Calculated properties

We ran DFT-r2SCAN on orthorhombic ZnTi₆N₄(130) (Cmcm, orthorhombic) and found that its surface formation energy is 1.75 J m-2. We ran r2SCAN+U on monoclinic FeInF₅ (C2/c, monoclinic) and found that its min. optical phonon freq. (Γ point) is 38 1/cm. We ran the RPA on the rivals' mixture (on r2SCAN's orbitals) on ZnSnSe3 (C2221) and found that its energy above the mixture of competing phases (RPA) is 33 meV/atom. We ran DFT-r2SCAN on monoclinic CaNb₂O₆ (calcium metaniobate) (C2/m, monoclinic) and found that its enthalpy of formation is -3.12 eV atom⁻¹. In experiments on CaNb2O6 (Pbcn), the formation enthalpy is -2675.2 kJ/mol (298 K). When hexagonal HfZrB₄ (P6/mmm, hexagonal) is calculated with DFT-r2SCAN, the Fermi velocity (RMS average) is 9.83 10⁵ m/s. When rhombohedral HgSb₂ (R3̄m, rhombohedral) is calculated with HSE06+D3, the net magnetic moment μ is 0.00 μ_B/atom. When hexagonal RhIrB₂ (P6̄m2, hexagonal) is calculated with r2SCAN, quasi-harmonic to first order, the direction-averaged linear expansion coefficient αL(300 K) computed with the r2SCAN functional is 7.8 10⁻⁶/K, the mean αL (r²SCAN, 300–1000 K) is 9.0 10⁻⁶/K, the average Grüneisen parameter at 300 K (r2SCAN) is 2.14 and the thermal pressure coefficient αK_T at 300 K calculated with r²SCAN is 6.92 MPa/K. When the (10-17) surface of SrPt2Si (R-3m) is calculated with DFT-r2SCAN (remark: perhaps lowered by a distortion), the surface formation energy is 1.05 J m-2. We ran derived from AMSET without the carriers' screening of phonons (r2SCAN's bands fitted to HSE06's, with spin-orbit coupling), and from the phonons' Boltzmann equation (r2SCAN+rVV10) on orthorhombic Mg₃BiSb₅ (I2₁2₁2₁, orthorhombic) (temperature: 300) and found that its n-type zT_max at 900 K with κ_lat extrapolated from 300 K is 3.07. When orthorhombic PbAl₂O₄ (lead aluminate) (Ama2, orthorhombic) (temperature: 300) is calculated with Boltzmann equation in PET-MAD, on a structure that the potential relaxed and DFT didn't, the mean phonon thermal conductivity κph at 300 K from the Peierls-Boltzmann equation with a learned interatomic potential is 2.58 W/mK, the largest eigenvalue of the κl tensor at 300 K (MLIP + BTE) is 3.34 W/mK, the lattice contribution to the thermal conductivity at 300 K, minimized over direction (Boltzmann equation, ML interatomic potential) is 2.16 W/mK, the ratio of largest to smallest principal lattice thermal conductivity at 300 K from the phonon Boltzmann equation with a machine-learnt potential is 1.55, the average isotopically pure lattice thermal conductivity at 300 K (BTE, machine-learning potential) is 2.59 W/mK and the mode-averaged relative phonon linewidth ⟨Γ/ω⟩ (MLFF + BTE, 300 K) is 2.75 %. When hexagonal WO₂ (tungsten dioxide) (P6̄m2, hexagonal) is calculated with r2SCAN+rVV10, the enthalpy of formation is -2.07 eV atom⁻¹. Experiment gives WO2 (P21/c) a formation enthalpy of -570 kJ/mol (298 K). We ran DFT-r2SCAN on rhombohedral Ca₃NdTbTe₃Se₂ (R3m, rhombohedral) and found that its mean atomic volume is 29.2 A^3/atom. When C15 Laves phase BaPd₂(111) is calculated with r2SCAN+rVV10, the electron work function is 2.32 eV. When orthorhombic HfWRe₂N₆(120) (Amm2, orthorhombic) is calculated with DFT-r2SCAN, the surface formation energy is 2.52 J m-2. When Na5SrNbP4 (Cmc21) (temperature: 900, bands: hse06, carriers: holes, doping: 19) is calculated with phonons at Γ and the response to a field (r2SCAN), the static relative permittivity supplied to AMSET is 10.5 and the effective polar phonon frequency in energy units is 30 meV. When Ni2Ir2Pt (I4/mmm) is calculated with DFT-PBEsol, the mass density is 18.02 g/cm^3 and the total density of states (TDOS) at EF is 1.41 per eV per atom. When monoclinic Na₂BiSbSe₄ (C2, monoclinic) is calculated with G0W0@r2SCAN (with r2SCAN's spin-orbit coupling added), the theoretical direct QP gap (G₀W₀+SOC) is 0.80 eV and the theoretical minimum direct gap minus fundamental gap from G0W0 with spin-orbit coupling is 0.12 eV. When orthorhombic Au₅CdSi (Cmcm, orthorhombic) is calculated with DFT-r2SCAN, the modulus of rigidity (G) is 17 GPa and the Young's modulus E is 48 GPa. We ran phonons at Γ and the response to a field (r2SCAN+rVV10) on SbSe (Cmce) (temperature: 600, bands: hse06, carriers: electrons, doping: 19) and found that its static relative permittivity supplied to AMSET is 98.0 and its effective polar phonon frequency in energy units is 16 meV. We ran DFT-r2SCAN on triclinic GaP₃N₆ (P1̄, triclinic) and found that its mass density is 3.81 g/cm^3, its ΔE vs. competing phases is -21 meV/atom and its cohesive energy (E_coh) is 4.67 eV atom⁻¹. When monoclinic Y₅Mo₂O₁₂ (C2, monoclinic) is calculated with r2SCAN+U, the mean atomic volume is 13.2 A^3/atom. Experiment gives Y5Mo2O12 (C2/m) a volume of 13.10 Å³/atom (diffraction). When orthorhombic Li₂Ti₃Pd₂AgInAl₂ (Imm2, orthorhombic) is calculated with B3LYP, the theoretical VBM–CBM gap is 1.17 eV. We ran r2SCAN+rVV10 on orthorhombic Sn(PO₄)F (Pnma, orthorhombic) and found that its net magnetic moment μ is 0.00 μ_B/atom. When cubic Fe₇O₁₂ (Im3̄, cubic) is calculated with DFT-r2SCAN, the net magnetic moment μ is 0.00 μ_B/atom. We ran DFT-r2SCAN on rhombohedral AgBiTi₂O₆ (R3, rhombohedral) and found that its net magnetic moment μ is 0.00 μ_B/atom. When monoclinic HfMo₂O₈ (hafnium molybdate) (C2/m, monoclinic) is calculated with DFT-HSE06, the theoretical VBM–CBM gap is 4.37 eV. We ran r2SCAN+rVV10 on MgCd5As4 (Ibca) (temperature: 300) and found that its largest eigenvalue of κ_lat (r2SCAN, phonon BTE, T = 300 K) is 0.50 W/mK, its r2SCAN-BTE orientationally averaged lattice thermal conductivity at 300 K in the isotopically pure limit is 0.45 W/mK, its four-phonon (4ph) share of scattering among the phonons responsible for heat transport at 300 K from the Peierls–Boltzmann equation in r2SCAN is 20.4 %, its mean free path above which phonons carry half of the heat at 300 K (Boltzmann transport, r²SCAN) is 25.6 nm, its lattice thermal conductivity κa at 300 K from r2SCAN BTE calculations is 0.44 W/mK and its r2SCAN lattice thermal conductivity κL in the b direction at 300 K from the phonon Boltzmann equation is 0.50 W/mK. When Be2GeO4 (P21/c) is calculated with Boltzmann equation in r2SCAN, the off-diagonal share of the lattice thermal conductivity at 300 K from r2SCAN Boltzmann transport is 0.99 %, the r2SCAN Boltzmann-transport lattice thermal conductivity anisotropy (highest/lowest direction) at 300 K is 1.90, the r2SCAN BTE phonon thermal conductivity κph in the direction of poorest heat conduction at 300 K is 19.39 W/mK, the mean relative spectral width of the phonon modes at 300 K from Boltzmann transport theory at the r²SCAN level is 0.53 % and the average κL at 300 K (BTE, r2SCAN) is 28.16 W/mK. We ran DFT-r2SCAN on orthorhombic Mg₃BeS₄ (Pmn2₁, orthorhombic) and found that its modulus of rigidity (G) is 27 GPa and its Young's modulus E is 72 GPa. We ran DFT-r2SCAN on cubic SrNiH₃(221) (Pm3̄m, cubic) (no spin) (remark: perhaps lowered by a distortion) and found that its surface formation energy is 0.81 J m-2. When orthorhombic LiBe₂BO₄ (Pmn2₁, orthorhombic) is calculated with DFT-HSE06, the theoretical VBM–CBM gap is 9.73 eV. When monoclinic Mg₂PdH₄ (C2/c, monoclinic) is calculated with DFT-r2SCAN, the enthalpy of formation is -0.29 eV atom⁻¹.